Simulation summary

| Compound | Space group | System | Functional | Remark | Result | experiment |
|---|---|---|---|---|---|---|
| MnB4 | Pnnm | +2% biaxial strain in the (100) plane | PBEsol | - | volume 7 Å³/atom | unstrained MnB4 (C2/m): volume 7.33 Å³/atom (diffraction) |
| VWO4 | Pmn21 | - | PBEsol | - | longitudinal speed of sound in a polycrystal 4.873 km/s; transverse speed of sound in a polycrystal 2.719 km/s; elastic Debye temperature 403.3 K | - |
| RuAgCu2 | P2/m | - | HSE06 | - | density of states within about 0.2 eV of the Fermi level 0.205 states/eV per atom; mean Fermi velocity 9.635 10⁵ m/s | - |
| monoclinic Al$_{4}$SSe$_{5}$ | C2/m, #12 | - | PBEsol | - | formation energy -0.8 eV/atom | - |
| monoclinic Be$_{2}$F$_{3}$I | Cm, #8 | under uniaxial strain of +1.5% in the [010] direction | PBEsol+D3(BJ) | - | volume 18 Å³/atom | - |
| rock-salt CdTe | Fm-3m | +0.75% biaxial strain in the (110) plane | r2SCAN | - | density 7.021 g/cm³; mean distance to the nearest neighbour 3.043 Å; shortest distance from Cd to its first shell of neighbours 3.043 Å; longest distance from Cd to its first shell of neighbours 3.065 Å; strain normal to the (110) plane -0.693 % | unstrained CdTe (phase not stated): density 5.87 g/cm³ (4 K) |
| tetragonal AlFe$_{2}$V | P4/mmm, #123 | - | LDA+SOC | - | calculated band gap 0.0 eV | - |
| tetragonal Fe$_{4}$Ga$_{4}$N | I4/mmm, #139 | - | MVS | - | magnetic moment 0.7 μB/atom | - |
| orthorhombic SnCl$_{3}$Br | Pmn2$_{1}$, #31 | at p = 2 GPa | r2SCAN+D3(BJ) | - | calculated band gap 3.0 eV | - |
| FeGa3 | P42/mnm | +4.5% shear strain between [100] and [001] | PBEsol | - | calculated smallest direct gap 0.615 eV | - |
| monoclinic NaHSe | Cc, #9 | - | r2SCAN | doubtful: it relaxed to a cell whose proportions differ from the given one's by over 8% | onset of strong absorption (10 per μm) 4.825 eV; reflectance at 589 nm 7.877 %; refractive index at 589 nm 1.780; extinction coefficient at 589 nm 0.000; refractive index at 193 nm 2.070; extinction coefficient at 193 nm 1.004 | - |
| trigonal WMnPbO$_{6}$ | P312, #149 | in the BaMnWO$_{6}$ lattice | MACE-MPA-0 (machine-learned potential) | - | bulk modulus 64 GPa | - |
| rhombohedral GaB$_{4}$N$_{2}$P$_{3}$ | R3m, #160 | - | r2SCAN+rVV10 | - | lattice constant a 2.862 Å; lattice constant c 45.77 Å; density 3.590 g/cm³; mean distance to the nearest neighbour 1.784 Å | - |
| TaMo2B2 | P4/mbm | +2.4% biaxial strain in the (001) plane | MVS | - | density of states within about 0.2 eV of the Fermi level 0.540 states/eV per atom | - |
| Mo2Ni | I4/mcm | -1.6% biaxial strain in the (001) plane | LDA | - | density of states within about 0.2 eV of the Fermi level 1.071 states/eV per atom | - |
| cubic AlCuC$_{4}$N$_{4}$ | P-43m, #215 | - | LAK | doubtful | hole mass (harmonic mean over directions) 5.153 m_e | - |